Task: estimate the PBE result for Zr4S5Se3 (Cm, #8) (remark: doubtful: it includes the strain energy of another functional's geometry).
Answer: formation enthalpy -1.48 eV per atom

Q: What does PBEsol give for NaScTi2O6 (P4/mmm)?
A: The atomic volume is 11.0 Å³/atom.

Task: estimate the RPBE result for MgGeN2 (P3m1, #156).
Answer: lowest Γ-point phonon frequency excluding acoustic modes (imaginary reported as negative) 157.2 cm^-1

Q: What does r²SCAN give for NaReO4 (I41/a)?
A: The Debye temperature from elastic constants is 236.7 K.

Q: What does HSE06@PBE give for HfZrO4 (Pc, #7) (biaxially strained by -1.5% in the (001) plane)?
A: The computed lowest direct bandgap is 5.866 eV.

Q: What does LDA give for ZnTe (P6422, #181) (remark: without LO-TO splitting)?
A: The maximum zone-center phonon frequency (no LO-TO splitting) is 208 cm^-1.
Experiment gives ZnTe (zinc blende, F-43m) a highest zone-centre phonon of 177 cm⁻¹ (single crystal, 300 K, off-resonance Raman).

Q: What does LDA give for hexagonal-diamond Ge (P63/mmc)?
A: The lowest Γ-point phonon frequency excluding acoustic modes (imaginary reported as negative) is 50.40 cm^-1.

Q: What does GFN1-xTB (tight binding) give for rock-salt GaN (Fm-3m)?
A: The polycrystalline longitudinal sound velocity is 5.671 km/s, the speed of sound (shear waves, polycrystal) is 3.229 km/s and the Debye temperature from elastic constants is 480.2 K.
In the lab, GaN (P63mc) shows a longitudinal speed of sound of 7.799 km/s (single crystal, average of measured single-crystal elastic constants) and a transverse speed of sound of 4.444 km/s (single crystal, average of measured single-crystal elastic constants). In the lab, GaN (wurtzite, P63mc) shows a Debye temperature of 600 K.

Q: What does PBE give for BaSrTi2O6 (Imm2) (+1.5% biaxial strain in the (001) plane)?
A: The computed E_gap is 2.15 eV.
In the lab, Ba0.5Sr0.5TiO3 (alloy, Pm-3m) shows an optical gap of 3.96 eV (film).

Q: What does PBE give for Si5GeN8 (Pm) (+3% biaxial strain in the (001) plane)?
A: The atomic volume is 11.4 Å³/atom.

Q: What does PET-OMat-S (machine-learned potential) give for FeSi2 (P4/mmm)?
A: The C44 is 93.01 GPa, the Poisson's ratio (Hill) is 0.234, the polycrystalline longitudinal sound velocity is 8.076 km/s, the speed of sound (shear waves, polycrystal) is 4.762 km/s and the Debye temperature from elastic constants is 676.5 K.
In the lab, FeSi2 (Cmce) shows a Debye temperature of 613 K (calorimetric).

Task: estimate the MACE-MPA-0 (machine-learned potential) result for WMo (Cmmm, #65) (biaxially strained by -2.4% in the (001) plane) (remark: without LO-TO splitting).
Answer: maximum zone-center phonon frequency (no LO-TO splitting) 243 cm^-1